Q: What does optB88-vdW give for Au (Fm-3m)?
A: The volume is 18 Å³/atom.
Measurements on it find a volume of 16.88 Å³/atom (293 K, diffraction).

Q: What does HSE06, corrected for spin-orbit coupling give for orthorhombic ZrI$_3$ (Pmmn, orthorhombic)?
A: The energy of formation is -1.1 eV/atom.
In the lab, ZrI3 (phase not stated) shows a formation enthalpy of -397.48 kJ/mol (298 K).

Task: estimate the HSEsol result for cubic AlV$_4$S$_8$ (F$\bar{4}$3m, cubic).
Answer: net moment 0.5 μB/atom

Q: What does optB88-vdW give for rock-salt CaO (Fm-3m)?
A: The energy of formation is -3.3 eV/atom.
Experimentally, it has a formation enthalpy of -635.09 kJ/mol, or -3.2911 eV/atom (lime, 298 K, calorimetry).